Computed values

Q: What does r2SCAN give for TaAl5 [P6322, no. 182]?
A: The crystallographic density D_x is 5.494 g/cm3, the mean nearest-neighbour (NN) spacing is 2.776 angstrom, the a is 4.971 angstrom, the cell parameter along the c axis is 8.921 angstrom and the avg. NN distance at the Ta site (12 neighbors) is 2.822 angstrom.

Task: estimate the PBE result for CsH2SbO4 [P21, no. 4].
Answer: crystallographic density D_x 3.585 g/cm3, mean nearest-neighbour (NN) spacing 1.526 angstrom, a 5.162 angstrom, lattice parameter b 7.024 angstrom, cell parameter along the c axis 8.474 angstrom and conventional-cell β 104.8 degrees

Q: What does PBE give for Fe2SiP [Pmc21, no. 26] (collinear AFM, moments changing sign from one (100) plane to the next)?
A: The crystallographic density D_x is 6.247 g/cm3 and the mean nearest-neighbour (NN) spacing is 2.263 angstrom.

Q: What does PBEsol give for N-phase sodium niobate?
A: The crystallographic density D_x is 4.567 g/cm3, the mean nearest-neighbour (NN) spacing is 1.998 angstrom, the a is 5.489 angstrom, the cell parameter along the c axis is 13.70 angstrom and the shortest distance between niobium and a neighbouring atom is 1.895 angstrom.
Measurements on NaNbO3 (R3c) find a = 5.481, c = 13.685 Å (12 K, neutron powder diffraction). Measurements on NaNbO3 (natroniobite) find a density of 4.4 g/cm³ (natural mineral).